We ran r²SCAN+rVV10 on a (110) slab of Ra$_{2}$Bi$_{2}$O$_{7}$ (radium bismuth oxide) (Imma, orthorhombic) (against: TiO2) and found that its semilocal ionization energy is 6.12 eV and its χ (semilocal DFT) is 5.71 eV. When intermetallic Zr$_{3}$Fe (Pnma, orthorhombic) is calculated with DFT (PBEsol), the volume per atom is 19.4 Å³ per atom. Experimentally, Zr3Fe (Cmcm) has a volume of 20.09 Å³/atom (diffraction). When LaAg$_{3}$O$_{6}$ (lanthanum silver oxide) (P2$_{1}$/m, monoclinic) is calculated with r2SCAN meta-GGA, the calculated E$_{gap}$ is 1.30 eV. We ran r²SCAN+rVV10 on the (100) surface of wurtzite-derived Zn2SbN3 (Cmc21) and found that its ionization energy is 5.82 eV.